DFT results

According to optB88-vdW, CSi7 (space group Pm) has an electronic DOS g(E_F) of 0.065 states/eV per atom.

At the GFN1-xTB (tight binding) level, SnSi13 (space group R3) (remark: without LO-TO splitting) shows a maximum zone-center phonon frequency (no LO-TO splitting) of 455 1/cm.

At the r²SCAN level, tetragonal calcium titanium oxide perovskite ([110] axis strained uniaxially by -3%) (remark: doubtful) shows an effective mass of electrons of 0.91 mₑ.

At the MACE-MPA-0 (machine-learned potential) level, Au2AgSn3 (space group P-3m1) shows a B_0 of 62 GPa.

According to HSE06@PBE, Ga6PN5 (space group P31m) (ε_biax = +1% in the (0001) plane) has a computed minimum direct energy gap of 2.377 eV.

At the r²SCAN level, Ge2Sb2S5 (space group Cm) shows a density of 4.220 g/cm^3, an average distance from each atom to its closest neighbor of 2.484 Å, an a-axis length of 12.28 Å, a unit-cell parameter b of 5.477 Å, a c-axis lattice parameter of 8.614 Å and a lattice parameter β (conventional cell) of 131.8 °.

In the lab, Ir (Fm-3m) shows a C44 of 270 GPa (0 K), a Poisson's ratio of 0.26, a longitudinal speed of sound of 5.444 km/s (298 K, quasi-isotropic), a transverse speed of sound of 3.29 km/s (polycrystal) and a Debye temperature of 420 K (low-temperature value). According to PBE, fcc Ir (space group Fm-3m) has an elastic constant C44 of 258.0 GPa, a Poisson's ratio (Voigt–Reuss–Hill average) of 0.239, a polycrystalline longitudinal sound velocity of 5.420 km s⁻¹, a transverse acoustic velocity v_T in polycrystalline form of 3.174 km s⁻¹ and a Debye temperature derived from elastic moduli of 429.4 K.

According to SevenNet-l3i5 (machine-learned potential), Pb2HfTiO6 (space group Amm2) has a V/N of 13.9 Å^3/atom.